Task: estimate the DFT (LDA) result for C2H9N4O4P in Cc (at 1 GPa).
Answer: calculated min. direct gap 4.926 eV

Task: estimate the DFT-r2SCAN result for Zr3Ru3GeSi2 in P-62m.
Answer: DOS near E_F (about ±0.2 eV) 0.446 states/eV per atom

Task: estimate the r2SCAN+rVV10 result for InSnO3 in P-31m (-1.6% biaxial strain in the (0001) plane).
Answer: calculated min. direct gap 1.934 eV

Task: estimate the mTASK result for KYbSe2 in P63/mmc.
Answer: electron effective mass m* 0.58 m₀

Q: What does DFT-r2SCAN give for VMoN2 in P-6m2?
A: The C13 is 184.4 GPa, the C33 is 842.7 GPa, the C44 is 198.5 GPa, the Poisson's ratio from the Hill-averaged bulk and shear moduli is 0.231, the longitudinal sound speed in the polycrystalline material is 9.304 km s⁻¹ and the transverse acoustic velocity v_T in polycrystalline form is 5.501 km s⁻¹.

Q: What does DFT-PBEsol give for Na8Ba2Bi3Sb in Pm (remark: doubtful: the gap is so narrow that the bands may be inverted)?
A: The harmonic average of the effective mass of holes over crystal directions is 0.112 m₀.

Q: What does DFT-PBEsol give for CePt in R-3m?
A: The formation energy per atom is -0.39 eV/atom.
When CePt (Cmcm) is measured, the formation enthalpy is -207.6 kJ/mol (298 K, high temperature calorimetry).

Task: estimate the DFT-HSE06 result for PbHg3Te4 in I-42m.
Answer: average volume per atom 38.5 A^3/atom

Task: estimate the DFT-PBEsol result for Ta2Se3 in P21/m.
Answer: average volume per atom 19.4 A^3/atom

Task: estimate the DFT-HSE06 result for TiPt3Cu2 in Cmmm.
Answer: formation energy per atom -0.68 eV/atom

Task: estimate the DFT-PBEsol result for Zr3TiC2Sn2 in P3m1 (remark: without LO-TO splitting).
Answer: top zone-centre optical mode 583 cm-1

Task: estimate the HSE06+D3(BJ) result for C4H9Cl2F3O3PTeSb in P21/c.
Answer: calculated bandgap 3.70 eV

Task: estimate the DFT-HSE06 result for Hf4ZrN4 in I4/m (-1.5% biaxial strain in the (001) plane, other dimensions held).
Answer: calculated bandgap 0.00 eV

Q: What does PET-MAD-S 1.6 (machine-learned potential) give for BeCdHgSe3 in Cm?
A: The bulk modulus B is 55 GPa.

Task: estimate the DFT-HSE06 result for MgMoF6 in P-31c (-0.8% biaxial strain in the (0001) plane).
Answer: cell length a 5.028 Å, c-axis length 9.548 Å, crystal density 3.722 g cm⁻³, ⟨d_NN⟩ 1.958 Å, d_min(F–first shell) 1.953 Å and longest F bond length in the first coordination shell 1.998 Å

Task: estimate the r2SCAN+rVV10 result for disodium hexafluoroiridate in P-31m.
Answer: max. atomic spin moment m_s 0.603 μ_B

Q: What does MS1 give for Sr2Pd3ZnGe4 in P-4m2?
A: The DOS near E_F (about ±0.2 eV) is 0.421 states/eV per atom.

Q: What does DFT-r2SCAN give for FrNa2Ag3Sb2 in R-3m (remark: doubtful: it relaxed to a cell whose proportions differ from the given one's by over 8%)?
A: The average volume per atom is 31.9 A^3/atom.

Task: estimate the DFT (LDA) result for Ba2Ru3O8 in C2/m.
Answer: DOS near E_F (about ±0.4 eV) 0.669 states/eV per atom

Q: What does r2SCAN+D3(BJ) give for C10H4F3NO2S in P21/c?
A: The average volume per atom is 10.9 A^3/atom.
In the lab, it shows a volume of 11.35 Å³/atom (120 K, diffraction).

Task: estimate the r2SCAN+rVV10 result for Nb4Te7Se in Cm.
Answer: average volume per atom 26.9 A^3/atom

Q: What does optB88-vdW give for TiAl3-type VPt3 (+2.4% biaxial strain in the (001) plane)?
A: The net magnetic moment μ is 0.10 μ_B/atom.
Experiment gives unstrained VPt3 (I4/mmm) a saturation moment per atom of 0.025 μB (4.2 K, high-field magnetization to 150 kOe).

Q: What does DFT-PBEsol give for Co2PtNi in Amm2 (-3% biaxial strain in the (100) plane) (remark: doubtful)?
A: The elastic strain energy is 34.72 meV per atom and the mean in-plane stress (negative in compression) is -16.32 GPa.

Task: estimate the DFT-PBEsol result for ScSiO in R-3m (on the lattice of YSiO).
Answer: median photon energy of the optical transitions 2.928 eV